First-principles data

SrCaIBr3 in Pc was studied in r²SCAN+rVV10, where its atomic volume equals 33 A^3/atom. Within r2SCAN, anatase-type TaON is found to have an atomic volume of 13 A^3/atom. As measured, TaON (P21/c) has a volume of 10.76 Å³/atom (diffraction).